KMgBr₃ in R3̄, rhombohedral by r2SCAN meta-GGA -> bulk modulus 22 GPa
MgPo in Fm3̄m, cubic by r2SCAN meta-GGA -> bulk modulus 43 GPa
K3Na2AlGe2S8 in P1 by r2SCAN meta-GGA -> bulk modulus 13 GPa
CaReB4 in Pbam by r2SCAN meta-GGA -> bulk modulus 210 GPa
Na4Li8Sn3Sb in R3m by r2SCAN meta-GGA -> bulk modulus 26 GPa
Sr₃NiO₄ in Pmmm, orthorhombic by r2SCAN+U -> bulk modulus 109 GPa
Co₂NiPt in Cmcm, orthorhombic by r2SCAN meta-GGA -> bulk modulus 227 GPa
Cu₂Zn₃Se₅ in R3m, rhombohedral by r2SCAN meta-GGA -> bulk modulus 69 GPa
La₂Rh₂O₇ in Fd3̄m, cubic by r2SCAN meta-GGA -> bulk modulus 189 GPa
NF3·3HF in R-3 by r2SCAN+rVV10 -> bulk modulus 9 GPa
SnWO₄ in P1̄, triclinic by r2SCAN+rVV10 -> bulk modulus 43 GPa [experiment: SnWO4 (Pnna): bulk modulus 73.6 GPa (synchrotron powder XRD in a diamond-anvil cell)]
TiMoC₂ in I4₁/amd, tetragonal by r2SCAN meta-GGA -> bulk modulus 312 GPa
Li₂LaScCd₂Sb₄ in P3̄m1, trigonal by DFT (PBEsol) -> bulk modulus 52 GPa
Li₂SmScFe₂H₁₂ in I4̄2d, tetragonal by r2SCAN meta-GGA -> bulk modulus 81 GPa
Cs₆TlGaSb₄ in Cm, monoclinic by r2SCAN meta-GGA -> bulk modulus 11 GPa
Re₄Os₂Ir in Cmcm, orthorhombic by r2SCAN meta-GGA -> bulk modulus 406 GPa